Simulation summary

When ZnSiP2 (I-42d) is measured, the formation enthalpy is -123.9 kJ/mol. With rVV10, we obtain for chalcopyrite zinc silicon phosphide (I4̄2d) a formation energy of -0.34 eV per atom.
Experiment gives CsSmCdSe3 (Cmcm) a volume of 31.66 Å³/atom (153 K, diffraction). With rev-vdW-DF2, we obtain for CsSmCdSe₃ (Cmcm) a volume of 31.9 Å³ per atom.
Calculations on double perovskite Cs₂TlAgBr₆ with vdW-DF2 yield a formation energy of -1.11 eV per atom.
As measured, BeO (P63mc) has a shear modulus of 162 GPa (bromellite, isotropic average), a Young's modulus of 345 GPa (ceramic, 99.5% pure), a Poisson's ratio of 0.26 (ceramic, 99.5% BeO), a C11 of 470 GPa (bromellite, 298 K), a C12 of 126.5 GPa (wurtzite, 298 K, ultrasonic) and a C13 of 88 GPa (bromellite). Calculations on wurtzite beryllium oxide with LDA yield a shear modulus (isotropic average) of 163 GPa, a polycrystalline Young's modulus E of 397 GPa, an isotropic Poisson's ratio of 0.215, an elastic stiffness c11 of 464 GPa, an elastic stiffness c12 of 135 GPa and an elastic stiffness c13 of 96.1 GPa.
In the lab, CuCl2 (C2/m) shows a formation enthalpy of -220.1 kJ/mol (298 K). Calculations on tolbachite (copper(II) chloride) with HSE06+D3 yield a formation energy of -0.73 eV per atom.
With BLYP, we obtain for orthorhombic TiPd martensite a Ti spin moment of 0.00 Bohr magnetons.
Calculations on potassium magnesium carbonate (K₂Mg(CO₃)₂) (R3̄m) with r2SCAN yield a volume of 12.0 Å³ per atom.
In the lab, Mo2C (Pbcn) shows a = 4.733, b = 6.029, c = 5.205 Å (orthorhombic beta phase, 300 K, Pbcn setting, powder XRD, on the paper's own axes). With PBE+D3, we obtain for orthorhombic dimolybdenum carbide a cell parameter a of 4.707 Å, a unit-cell parameter b of 6.011 Å and a c-axis length of 5.180 Å.
Measurements on Dy2S3 (Pnma) find a volume of 21.40 Å³/atom (diffraction). With r2SCAN, we obtain for dysprosium(III) sulfide (Dy₂S₃) (Pnma) a volume of 21.4 Å³ per atom.
Calculations on B20 RuGe (P213) with r2SCAN yield a formation energy of -0.25 eV per atom.
Experimentally, SiP2 (Pa-3) has a volume of 15.28 Å³/atom (diffraction). With PBE0, we obtain for pyrite-type silicon diphosphide (Pa3̄) a volume of 15.3 Å³ per atom.
When Bi2S3 (Pnma) is measured, the cohesive energy is 1393.7 kJ/mol (298 K, enthalpy of atomisation at 298.15 K). Calculations on bismuthinite (Bi2S3) (Pnma) (on the r2SCAN+rVV10 structure) with RPA yield an energy of cohesion of 3.08 eV per atom.
Calculations on corundum-type Mg₄Ta₂O₉ with RPBE yield an electronic contribution to the dielectric constant of 3.78.
In experiments on ZnTe (F-43m), the formation enthalpy is -28.1 kcal/mol (298 K). With HSE06, corrected for spin-orbit coupling, we obtain for cubic zinc telluride a formation energy of -0.61 eV per atom.
With HSE06+D3, we obtain for cubic Laves phase YFe₂ a formation energy of 0.08 eV per atom.
In the lab, KEuSiS4 (P21) shows a volume of 24.64 Å³/atom (170 K, diffraction). With r2SCAN+D3, we obtain for KEuSiS₄ (P2₁) a volume of 24.9 Å³ per atom.
Experimentally, Na (Im-3m) has a bulk modulus of 6.8 GPa (300 K). With r2SCAN+D3, we obtain for bcc sodium a bulk modulus K of 8 GPa.
Experimentally, ZnCO3 (R-3c) has a formation enthalpy of -812.78 kJ/mol (298.15 K). With rev-vdW-DF2, we obtain for smithsonite (ZnCO3) (R-3c) a formation energy of -1.52 eV per atom.
In the lab, Cs5P5Se12 (P-4) shows an optical gap of 2.17 eV (approximate absorption edge). Calculations on Cs₅P₅Se₁₂ (P4̄) (at the r2SCAN+rVV10 geometry) with LC-ωPBE yield a calculated minimum direct energy gap of 6.88 eV.
Experiment gives Pb5S2I6 (C2/m) an optical gap of 2.0 eV (single crystal, 298 K, approximate value, reflectance). Calculations on Pb₅S₂I₆ (C2/m) (at the r2SCAN+rVV10 geometry) with B3LYP (remark: it relaxed far from the starting structure) yield a calculated minimum direct energy gap of 2.88 eV.
As measured, CdTe (F-43m) has a formation enthalpy of -24.3 kcal/mol, or -0.5269 eV/atom (298 K). With AM05, we obtain for zinc blende cadmium telluride (F4̄3m) a formation energy of -0.42 eV per atom.
Calculations on Mg7Si4O14(OH)2 (C2) with rVV10 (remark: in the model cell's axes, which needn't be the real crystal's) yield an elastic stiffness c11 of 245 GPa, an elastic stiffness c12 of 63.5 GPa, an elastic stiffness c13 of 84.1 GPa, an elastic stiffness c33 of 269 GPa, an elastic stiffness c44 of 83.9 GPa and an elastic stiffness c66 of 79.5 GPa.
Experimentally, CaMgSi2O6 (C2/c) has a static permittivity of 10 (diopside). With HSE06, we obtain for clinopyroxene calcium magnesium metasilicate a static relative permittivity of 8.1.
As measured, Y3Ga5O12 (Ia-3d) has a C44 of 95.5 GPa (garnet). Calculations on yttrium gallium garnet (Y₃Ga₅O₁₂) with r2SCAN yield an elastic stiffness c33 of 285 GPa, an elastic stiffness c44 of 93.0 GPa and an elastic stiffness c66 of 93.0 GPa.